| formula | space group | case | functional | remark | highest optical phonon frequency at Γ [1/cm] | experimental value |
|---|---|---|---|---|---|---|
| thorium nitride bromide | P4/nmm | -1.5% biaxial strain in the (001) plane | DFT-PBEsol | doubtful: it relaxed to a cell whose proportions differ from the given one's by over 8%; without LO-TO splitting | 574 | - |
| BaSrLaRuO6 | R3 | - | DFT-HSE06 | not the ground state; without LO-TO splitting | 750 | - |
| triberyllium dinitride | P6$_3$/mmc | +2.4% biaxial strain in the (0001) plane | PET-OMAD-S (machine-learned potential) | without LO-TO splitting | 1106 | - |
| Mg$_2$Cd$_5$STe$_6$ | R3m | - | DFT-PBEsol | without LO-TO splitting | 355 | - |
| tantalum(II) oxide | R$\bar{3}$m | at 16 GPa | vdW-DF3-opt1 | without LO-TO splitting | 415 | - |
| ScPtPdIn | F$\bar{4}$3m | -3.6% biaxial strain in the (111) plane | DFT-PBEsol | without LO-TO splitting | 248 | - |
| NaHHfF6 | P1 | - | DFT-PBEsol | without LO-TO splitting | 1700 | - |
| CaNiSn3 | I4mm | - | DFT-PBEsol | without LO-TO splitting | 243 | - |
| HfSSe | P3m1 | +2% biaxial strain in the (0001) plane, other dimensions held | r²SCAN+D3(BJ) | without LO-TO splitting | 310 | - |
| delafossite AgAlO2 | R-3m | +3% shear strain between [0001] and [11-20] | SG4 | without LO-TO splitting | 692 | unstrained AgAlO2 (3-layer polytype, R-3m): highest zone-centre phonon = 711 cm⁻¹ (powder, Raman) |
| Sc$_3$Pd$_2$Au | P4/mmm | - | HSE03 | without LO-TO splitting | 260 | - |
| Li2LaAlO4 | I-42m | - | GAM | without LO-TO splitting | 655 | - |
| HfCdGa$_2$ | P4/mmm | - | optB88-vdW | without LO-TO splitting | 196 | - |
| CuAlSnSe$_4$ | I$\bar{4}$ | - | PET-OMat-S (machine-learned potential) | without LO-TO splitting | 334 | - |
| Mg4RhPd | P4/mmm | - | DFT-r2SCAN | without LO-TO splitting | 329 | - |
| ordered AlP$_{0.75}$Sb$_{0.25}$ | R3m | +2.4% uniaxial strain along [0001] | DFT-PBEsol | without LO-TO splitting | 420 | - |
| YSc3Cu4 | P4/mmm | - | SevenNet-0 (machine-learned potential) | without LO-TO splitting | 205 | - |
| BaAuZn$_2$Ga | I4mm | - | DFT-PBEsol | without LO-TO splitting | 181 | - |
| BaSr3O4 | Pm-3m | +2% biaxial strain in the (001) plane | SevenNet-0 (machine-learned potential) | without LO-TO splitting | 292 | - |
| MgS | P63mc | - | MACE-MPA-0 (machine-learned potential) | without LO-TO splitting | 399 | MgS (Fm-3m): highest zone-centre phonon = 240 cm⁻¹ (infrared spectroscopy) |
| ordered GaSb$_{0.4}$As$_{0.6}$ | I$\bar{4}$m2 | - | DFT-PBEsol | without LO-TO splitting | 255 | - |
| ordered Li$_{0.5}$Rb$_{0.5}$NaSe | P4mm | - | PET-OMat-S+D3(BJ) (machine-learned potential) | without LO-TO splitting | 330 | - |
| In$_2$NP | P3m1 | - | DFT-r2SCAN | without LO-TO splitting | 540 | - |
| K2HgSe | Fm-3m | - | DFT-PBEsol | without LO-TO splitting | 127 | - |